Simulation summary

Q: What does r2SCAN+D3(BJ)-ATM give for trimolybdenum phosphide (space group I-42m, no. 121) (uniaxial strain ε = -1.5% along [001]) (remark: doubtful: it includes the strain energy of another functional's geometry)?
A: The energy relative to the unstrained structure is 4.107 meV per atom.

Q: What does DFT-PBE give for ordered Sn0.5Ge0.5Se0.25Te0.75 (space group Cm, no. 8)?
A: The average electron effective mass is 0.21 m_0.

Task: estimate the DFT-r2SCAN result for MgZnSiO4 (space group C2/m) (-2% uniaxial strain along [010]) (remark: doubtful).
Answer: harmonic mean of the directional hole effective masses 3.160 m_0

Task: estimate the DFT-PBEsol result for caustic soda (space group R3m, no. 160).
Answer: mean atomic volume 10.0 Å3/atom
As measured, NaOH (P21/m) has a volume of 10.98 Å³/atom (diffraction).

Q: What does HSE03 give for a two-dimensional (2D) nanosheet of GaSbSTe2 (remark: doubtful)?
A: The electron affinity χ is 5.23 eV.

Q: What does DFT-PBE give for ordered ScTa0.5Nb0.5Ru2Si2 (space group Pm, no. 6) (+3.38% [001]/[100] shear strain)?
A: The mean nearest-neighbor separation is 2.531 Å, the min. Ta–1NN distance is 2.733 Å and the first-shell Ta bond distance (max.) is 3.611 Å.

Q: What does PBE+D3(BJ) give for SiAsCl (space group Ima2, no. 46) (0.5 GPa)?
A: The theoretical VBM–CBM gap is 0.95 eV.

Q: What does optB88-vdW give for TiIr2PtSi4 (space group Pm)?
A: The DOS within ~0.2 eV of EF is 0.475 states/eV per atom.

Q: What does PET-OMat-S (machine-learned potential) give for ordered Sn0.25Ge0.75Te (space group R-3m, no. 166) ((10-10) biaxial strain, ε∥ = +2.4%, ε⊥ = 0)?
A: The energy relative to the unstrained structure is 10.21 meV per atom and the direction-averaged in-plane stress σip (positive for tension) is 2.290 GPa.

Task: estimate the DFT-PBEsol result for Ba2ZrPbO6 (space group Fm-3m) (+0.75% biaxial strain in the (111) plane).
Answer: mean atomic volume 15.2 Å3/atom

Task: estimate the DFT-PBEsol result for ordered In1.5Ga0.5O3 (space group R3, no. 146).
Answer: mean atomic volume 11.9 Å3/atom

Task: estimate the DFT-PBE result for Ba2LaAg5S6 (space group C2/m, no. 12) (remark: doubtful: it includes the strain energy of another functional's geometry).
Answer: heat of formation -1.05 eV atom⁻¹

Q: What does PBE+D3 give for In2AlAs2Sb (space group Imm2)?
A: The mean atomic volume is 28.9 Å3/atom.

Q: What does DFT (LDA) give for Zr5Al2C3 (space group R-3m, no. 166) (biaxially strained by +1% in the (0001) plane)?
A: The DOS within ~0.2 eV of EF is 0.283 states/eV per atom.

Task: estimate the DFT-PBE result for Li3PSeS3 (space group Cm).
Answer: mean atomic volume 20.7 Å3/atom

Task: estimate the DFT-PBEsol result for zinc-blende indium monoantimonide (space group F-43m, no. 216) (biaxially strained by +3% in the (001) plane).
Answer: energy relative to the unstrained structure 10.31 meV per atom and direction-averaged in-plane stress σip (positive for tension) 1.569 GPa